Simulation summary

- Ba2OTe [P4/nmm]: AFQMC on the volume (with the RPA's size correction) AFQMC bulk modulus 40.2 GPa, equilibrium volume V$_0$ from auxiliary-field QMC 31.79 Å3/atom, relative change in cell volume on going from DFT to auxiliary-field QMC -1.7 %; vs expt.: volume = 31.49 Å³/atom (200 K, diffraction)